When Ta4VW in Pmmm (2 + 2 superlattice) is calculated with MS-B86bl (remark: doubtful: it includes the strain energy of another functional's geometry), the ΔE<sub>f</sub> is -0.02 eV per atom.
We ran GGA-PBEsol on orthorhombic LaNiGe<sub>2</sub> in Cmcm and found that its atomic volume is 18.8 Å3/atom.
We ran MS-PBEl on Nb4FeCu in P4/nbm (1 + 1 superlattice) (remark: doubtful: it includes the strain energy of another functional's geometry) and found that its ΔE<sub>f</sub> is 0.01 eV per atom.
We ran HSE on hexagonal SrZrAs<sub>2</sub> in P6<sub>3</sub>/mmc and found that its electronic density of states near the Fermi level (within about 0.4 eV) is 0.120 states/eV per atom.
We ran LAK on Mo3W3Ge2 in R32 (1 + 1 superlattice) and found that its electronic density of states near the Fermi level (within about 0.4 eV) is 0.460 states/eV per atom.
We ran GGA-PBEsol on tetragonal MoPdNi<sub>2</sub>Ge<sub>2</sub> in P4mm and found that its atomic volume is 13.4 Å3/atom.
In experiments on MoAs2 (C2), the volume is 16.77 Å³/atom (diffraction). We ran r2SCAN+D3(BJ) on orthorhombic molybdenum diarsenide (MoAs<sub>2</sub>) in Cmc2<sub>1</sub> and found that its atomic volume is 16.8 Å3/atom.
When orthorhombic Ti<sub>4</sub>MnCr in Cmme (2 + 2 superlattice) is calculated with WC, the electronic density of states near the Fermi level (within about 0.4 eV) is 1.448 states/eV per atom, the spin polarisation near the Fermi level is -7.15 % and the max. atomic spin moment m<sub>s</sub> is 1.307 μB.
We ran GGA-PBEsol on ScAlTe2 in P-3m1 (4 + 4 superlattice) and found that its electronic density of states near the Fermi level (within about 0.4 eV) is 0.505 states/eV per atom, its G<sub>H</sub> is 32.53 GPa, its Young's modulus (Voigt–Reuss–Hill average) is 81.16 GPa, its Voigt-Reuss-Hill Poisson ratio ν<sub>VRH</sub> is 0.247, its polycrystalline longitudinal elastic wave velocity v<sub>l</sub> is 4.199 km s⁻¹ and its isotropic aggregate V<sub>S</sub> is 2.432 km s⁻¹.
When tetragonal MgCdS<sub>2</sub> in I-42d is calculated with GGA-PBEsol, the effective mass of electrons is 0.21 m_e.
When hexagonal Ti<sub>6</sub>AlSn in P-6m2 (1 + 1 superlattice) is calculated with GGA-PBEsol, the compression modulus is 124 GPa.
We ran GGA-PBEsol on Hf2ZrGeN4O2 in P4mm (1 + 1 superlattice) and found that its atomic volume is 16.3 Å3/atom.
When monoclinic KSbSTe in P2<sub>1</sub>/m is calculated with r²SCAN (remark: doubtful), the directional harmonic mean hole mass ⟨1/m<sub>h</sub>*⟩⁻¹ is 0.779 m_e.
When Hf2V4AsP in C2/m (2 + 2 superlattice) is calculated with GGA-PBEsol, the ΔE<sub>f</sub> is -0.69 eV per atom.
We ran HSE on orthorhombic HfZrCu<sub>2</sub>SnSiP<sub>2</sub> in Pmm2 (1 + 1 superlattice) and found that its atomic volume is 16.2 Å3/atom.
When BaSrAt4 in P-3m1 (1 + 1 superlattice) is calculated with r2SCAN+D3(BJ) (remark: doubtful), the effective mass of electrons is 0.81 m_e.